ZnGa2HfS6 [C2] / r²SCAN+rVV10 / heat of formation -1.14 eV atom⁻¹
ScTaN$_{2}$ [#194] / G0W0@HSE06 with spin-orbit coupling / signed inversion gap at the G0W0 level (negative when bands are inverted) 0.34 eV / energy margin of the class assignment at the G0W0 level 0.34 eV / lasting inversion energy from one-shot GW 0.34 eV
La2Fe3CoGe4 [C222] / DFT-PBEsol / density 7.94 g/cm³ / decomposition energy (negative if stable) 1 meV/atom / N(E$_{F}$) 0.56 per eV per atom
Ta$_{3}$SiBi$_{2}$ [#12] / r²SCAN+rVV10 / density 12.59 g/cm³ / decomposition energy (negative if stable) 226 meV/atom / crystal binding energy relative to isolated atoms 5.92 eV atom⁻¹ / N(E$_{F}$) 0.46 per eV per atom
MnCoRu6 [Pmm2] / DFT-r2SCAN / density 11.27 g/cm³ / decomposition energy (negative if stable) 85 meV/atom / crystal binding energy relative to isolated atoms 5.68 eV atom⁻¹ / N(E$_{F}$) 0.62 per eV per atom
FeReF$_{7}$ [#47] / r²SCAN+U+rVV10 / density 5.24 g/cm³ / decomposition energy (negative if stable) 181 meV/atom
T′-phase lanthanum cuprate / DFT-HSE06 / max. atomic moment 0.65 μB / magnetization 0.00 T / ferromagnetic stabilization energy relative to the lowest competing magnetic order -177 meV per magnetic atom; vs experimental value: La2CuO4 (Cmce): ordered moment = 0.6 μB (for Cu, neutron diffraction)
LaSnTaO6 [Pna21] / r²SCAN+rVV10 / magnetic moment per atom 0.00 μB per atom
Bi$_{5}$Mn$_{7}$O$_{18}$ [#2] / DFT-r2SCAN / max. atomic moment 3.28 μB / magnetization 0.00 T / ferromagnetic stabilization energy relative to the lowest competing magnetic order -22 meV per magnetic atom
FeInHf$_{2}$O$_{6}$ [#29] / r²SCAN+U / density 8.16 g/cm³ / decomposition energy (negative if stable) 80 meV/atom
Mg$_{3}$Mn$_{2}$N$_{4}$ [#15] / DFT-r2SCAN / density 4.16 g/cm³ / decomposition energy (negative if stable) 159 meV/atom / crystal binding energy relative to isolated atoms 4.09 eV atom⁻¹
MnBe$_{2}$ [#194], double counting: fixed, bands: pbesol, kelvin: 600 / PBEsol+DMFT at 600 K with a fixed double counting / proportion of states on the magnetic ions at the poorer edge of the DMFT band gap, defined as 0 if the gap is absent or set by a broad band 0.00 % / DMFT average long-lived local moment per Mn atom 1.38 μB
Rh$_{3}$B$_{7}$O$_{13}$Br [#219] / a learned potential, on a structure that the potential relaxed and DFT didn't / volume of the MLFF-optimized structure without DFT optimization 9.11 Å³/atom / MLFF formation energy E$_{form}$ of the MLFF-optimised structure without DFT re-optimisation -2.099 eV atom⁻¹ / ΔE$_{MLIP}$ vs. competing phases (MLIP-relaxed, not DFT-relaxed) 54 meV/atom
double perovskite Ba$_{2}$MgTeO$_{6}$ / DFT-r2SCAN / volume 13.5 Å³/atom
W$_{7}$Ge$_{3}$ [#129] / DFT-r2SCAN / heat of formation 0.08 eV atom⁻¹
MgAl$_{3}$SbO$_{8}$ [#166] / DFT-r2SCAN / magnetic moment per atom 0.00 μB per atom
Cu$_{3}$SnS$_{4}$ [#25] / r²SCAN+rVV10 / magnetic moment per atom 0.00 μB per atom
TiCrB4 [P6/mmm] / DFT-r2SCAN / magnetic moment per atom 0.33 μB per atom
Ni$_{2}$ZnAs$_{2}$ [#186] / a learned potential, on a structure that the potential relaxed and DFT didn't / volume of the MLFF-optimized structure without DFT optimization 14.52 Å³/atom / MLFF formation energy E$_{form}$ of the MLFF-optimised structure without DFT re-optimisation -0.264 eV atom⁻¹ / ΔE$_{MLIP}$ vs. competing phases (MLIP-relaxed, not DFT-relaxed) 55 meV/atom
AgCuRhTiO$_{4}$ [#12] / r²SCAN+U / heat of formation -1.58 eV atom⁻¹
Ba$_{2}$Cu$_{2}$Se$_{3}$ [#11] / DFT-r2SCAN / heat of formation -1.34 eV atom⁻¹
WReN$_{2}$ [#164] / DFT-r2SCAN / magnetic moment per atom 0.00 μB per atom
Cu$_{6}$MgO$_{8}$ [#225] / PBEsol+DMFT at 600 K / proportion of states on the magnetic ions at the poorer edge of the DMFT band gap, defined as 0 if the gap is absent or set by a broad band 0.00 %
Li2BaMn4N4 [I4/mmm] / DFT-r2SCAN / heat of formation -0.60 eV atom⁻¹
Ba$_{2}$OSe [#59] / r²SCAN+rVV10 / compression modulus 47 GPa
RhAu$_{3}$Sb$_{2}$ [#14] / r²SCAN+rVV10 / heat of formation -0.20 eV atom⁻¹
Sc$_{6}$Ga$_{2}$N [#225] / DFT-r2SCAN / compression modulus 86 GPa
RuWO$_{5}$ [#2] / r²SCAN+rVV10 / magnetic moment per atom 0.00 μB per atom
Ba$_{2}$C$_{3}$ [#12] / DFT-HSE06 / calculated energy band gap 0.70 eV
MnCo$_{2}$Rh [#216] / DFT-r2SCAN / density 9.04 g/cm³ / decomposition energy (negative if stable) 125 meV/atom / crystal binding energy relative to isolated atoms 4.60 eV atom⁻¹ / N(E$_{F}$) 0.92 per eV per atom
AuTaO$_{4}$ [#15] / r²SCAN+rVV10 / volume 12.9 Å³/atom
antifluorite K2ReCl6 [Fm-3m] / DFT-HSE06 / calculated smallest direct gap 3.00 eV